Computed values

## gold (No. 225)
EAM (force field) results
volume: 17.0 Å^3/atom
experiment: volume = 16.88 Å³/atom (293 K, diffraction)

## Mg3Zn2Se2Te3 (Imm2)
PBEsol results
volume: 28.5 Å^3/atom

## VS3 (No. 63)
HSE06+D3(BJ) results
remark: not the ground state; doubtful: a missing or small moment may come from starting with too little spin, or none
volume: 16.1 Å^3/atom

## zinc diphosphate (No. 14)
r2SCAN results
volume: 10.8 Å^3/atom
experiment: Zn2P2O7 (C2/c): volume = 11.02 Å³/atom (350 K, diffraction)

## NiPt (No. 38), +0.5% [001] uniaxial strain
CHGNet 0.3.0 (machine-learned potential) results
volume: 13.4 Å^3/atom

## SnGe3S4 (Pmmm)
PBEsol results
volume: 20.2 Å^3/atom

## C20H20F6O4PS12 (No. 2), at 6 gigapascals
r2SCAN+D3(BJ) results
volume: 9.5 Å^3/atom
experiment: C20H20F6O4PS12 (P-1) at ambient pressure: volume = 12.20 Å³/atom (293 K, diffraction)

## Al7P4Sb3 (No. 146), biaxial ε_∥ = -3%, (11-20) plane
PBEsol results
volume: 22.9 Å^3/atom